Calculated properties

GGA-PBEsol gives tetragonal Cs$_{2}$LiAgCl$_{4}$ (P4mm) a directional harmonic mean hole mass ⟨1/m$_{h}$*⟩⁻¹ of 1.624 m0.

PBEsol+SOC predicts that a two-dimensional (2D) nanosheet of PtPdSe$_{2}$S$_{2}$ (uniaxially strained by +1.5% along a shortest lattice vector) has a calculated direct gap E$_{g}$,dir of 1.345 eV.

DFT-LDA predicts that tetragonal ZrTiO$_{4}$ (I-4m2) ((001) in-plane biaxial strain of +2%) has an E(ε) − E(0) of 8.433 meV per atom and an avg. in-plane stress (+ = tension) of 5.595 GPa.

GGA-PBE gives trigonal Al$_{3}$PAsSb (P3m1) an a-axis length of 4.113 angstrom, a cell length c of 10.11 angstrom, a ρ of 3.459 g/cm^3, a mean NN distance of 2.469 angstrom, a minimum first-shell coordination distance d$_{min}$ of P of 2.390 angstrom and a maximum first-shell bond length around phosphorus of 2.476 angstrom.

GGA-PBE predicts that zincblende MgS has a calculated direct gap E$_{g}$,dir of 3.495 eV.

WC gives Ru3Rh (P-6m2) (-1.5% biaxial strain in the (0001) plane, other dimensions held) a density of states within about 0.2 eV of the Fermi energy of 0.864 states/eV per atom and an average electron speed at the Fermi level of 5.388 10⁵ m/s.

DFT-LDA gives orthorhombic PdAuSn$_{8}$ (C222) a density of states within about 0.2 eV of the Fermi energy of 0.378 states/eV per atom.

GGA-PBEsol predicts that rhombohedral Ga$_{2}$S$_{3}$ (R-3c) has an average volume per atom of 17.9 Å³/atom. When Ga2S3 (Cc) is measured, the volume is 21.34 Å³/atom (294 K, diffraction).

GGA-PBEsol gives HfMoNi (Imma) (-0.5% biaxial strain in the (001) plane) an average volume per atom of 15.4 Å³/atom.

MACE-MPA-0+D3(BJ) (machine-learned potential) gives monoclinic In$_{2}$AlGaS$_{6}$ (Cm) a G$_{VRH}$ of 26.14 GPa, a modulus of elasticity (Hill average) of 68.56 GPa, a Poisson's ratio (Voigt–Reuss–Hill average) of 0.311, a polycrystalline longitudinal sound velocity of 4.793 km/s, an aggregate shear-wave velocity V$_{S}$ of 2.509 km/s and a Debye temperature from elastic constants of 304.1 K.

GGA-PBE gives high quartz (SiO$_{2}$) ((0001) in-plane biaxial strain of +2%, no out-of-plane cell relaxation) an E(ε) − E(0) of 9.151 meV per atom and an avg. in-plane stress (+ = tension) of 5.427 GPa.

HSE06@PBE gives orthorhombic GaAl$_{3}$As$_{4}$ (Amm2) ((100) in-plane biaxial strain of -2.4%) a calculated electronic band gap of 1.65 eV. In the lab, unstrained Ga0.25Al0.75As (alloy, F-43m) shows a band gap of 2.0 eV (300 K, indirect, Schottky barrier photoresponse).